Calculated properties

TcCCl7 (P-1) / r²SCAN+rVV10 / largest atomic moment: 1.85 μB / magnetisation: 0.00 T / lead of parallel spins over the best other order: -9 meV per magnetic atom
V2MoS6 (P3m1) / r²SCAN+rVV10 (remark: the magnetic order is undecided) / largest atomic moment: 0.94 μB / magnetisation: 0.13 T / size of the spin polarisation at Fermi level: 1 % / lead of parallel spins over the best other order: 0.0 meV per magnetic atom
Co2Si (I4/mcm) / r²SCAN / largest atomic moment: 1.28 μB / magnetisation: 0.00 T / size of the spin polarisation at Fermi level: 0.00 % / lead of parallel spins over the best other order: -19.4 meV per magnetic atom
TiReO4 (I41md) / r²SCAN+U / largest atomic moment: 1.26 μB / magnetisation: 0.00 T / lead of parallel spins over the best other order: -119 meV per magnetic atom
Ca2YFe4Cu2Ge6 (I4/mmm) / r²SCAN (remark: the magnetic order is undecided) / largest atomic moment: 2.78 μB / magnetisation: 0.48 T / size of the spin polarisation at Fermi level: 26 % / lead of parallel spins over the best other order: 1 meV per magnetic atom
TiV5O8 (Cm) / r²SCAN+U (remark: the magnetic order is undecided) / largest atomic moment: 2.07 μB / magnetisation: 0.08 T
ZrTiCr2Ge2 (P-62m) / r²SCAN / largest atomic moment: 2.49 μB / magnetisation: 0.46 T / size of the spin polarisation at Fermi level: 16 % / lead of parallel spins over the best other order: 113 meV per magnetic atom
double perovskite La2FeIrO6 / r²SCAN+U / largest atomic moment: 3.91 μB / magnetisation: 0.00 T / lead of parallel spins over the best other order: -10 meV per magnetic atom
SrV2H7 (C2/c) / r²SCAN / largest atomic moment: 1.39 μB
FeGeF7 (P21/m) / r²SCAN+U+rVV10 / largest atomic moment: 4.08 μB / magnetisation: 0.00 T / lead of parallel spins over the best other order: -44 meV per magnetic atom
HfNbFe3Al (R3m) / GGA-PBEsol (remark: the magnetic order is undecided) / largest atomic moment: 1.56 μB / magnetisation: 0.00 T / size of the spin polarisation at Fermi level: 0.00 % / lead of parallel spins over the best other order: -4 meV per magnetic atom
Fe7Al8 (C2221) / GGA-PBEsol / largest atomic moment: 2.09 μB / magnetisation: 0.74 T / size of the spin polarisation at Fermi level: 33 % / lead of parallel spins over the best other order: 12 meV per magnetic atom
Cu3FeGaRh3O9 (P3m1) / r²SCAN+U (remark: the magnetic order is undecided) / largest atomic moment: 3.63 μB / magnetisation: 0.00 T
YFe2B2 (I4/mmm) / GGA-PBEsol / largest atomic moment: 0.65 μB / magnetisation: 0.00 T / size of the spin polarisation at Fermi level: 0.00 % / lead of parallel spins over the best other order: -6 meV per magnetic atom
BiRuSiO5 (C2/c) / r²SCAN / largest atomic moment: 0.49 μB / magnetisation: 0.00 T / lead of parallel spins over the best other order: -108 meV per magnetic atom
Ti2Pt3Ag (P4/mmm) / r²SCAN (remark: the magnetic order is undecided) / largest atomic moment: 0.26 μB / magnetisation: 0.00 T / size of the spin polarisation at Fermi level: 0.00 % / lead of parallel spins over the best other order: -3 meV per magnetic atom
Sr2CrOsO6 (R-3) / r²SCAN / largest atomic moment: 2.21 μB / magnetisation: 0.00 T / lead of parallel spins over the best other order: -270 meV per magnetic atom; vs expt.: ordered moment 2.03 μB (for Cr, give or take 0.3, at 2 K, by neutron diffraction, on a powder), saturation moment per atom 0.022 μB (polycrystal, 4.5 K, vibrating-sample magnetometry up to 35 T)
NiFeVO4 (Imma) / r²SCAN+U (remark: the magnetic order is undecided) / largest atomic moment: 3.42 μB / magnetisation: 0.79 T / lead of parallel spins over the best other order: -22.7 meV per magnetic atom; vs expt.: NiFeVO4 (spinel, Fd-3m): saturation moment per atom 0.1 μB (0 K)
Bi2RuO5 (P21/c) / r²SCAN+rVV10 (remark: the magnetic order is undecided) / largest atomic moment: 1.06 μB / magnetisation: 0.23 T / size of the spin polarisation at Fermi level: 100 % / lead of parallel spins over the best other order: 1 meV per magnetic atom
Mn2Sc2Se5 (C2/c) / r²SCAN+rVV10 / largest atomic moment: 4.27 μB / magnetisation: 0.00 T / lead of parallel spins over the best other order: -93 meV per magnetic atom
LuCoC (P42/mmc) / r²SCAN / largest atomic moment: 1.31 μB / magnetisation: 0.00 T / size of the spin polarisation at Fermi level: 0.00 % / lead of parallel spins over the best other order: -55 meV per magnetic atom
NbFeB2 (Pnma) / r²SCAN / largest atomic moment: 2.15 μB / magnetisation: 0.00 T / size of the spin polarisation at Fermi level: 0.00 % / lead of parallel spins over the best other order: -103 meV per magnetic atom
U2TiC2 (C2/m) / r²SCAN / largest atomic moment: 1.09 μB / magnetisation: 0.00 T / size of the spin polarisation at Fermi level: 0.00 %
Ba3Mn3O7 (Cc) / r²SCAN / largest atomic moment: 3.56 μB / magnetisation: 0.00 T / lead of parallel spins over the best other order: -114.6 meV per magnetic atom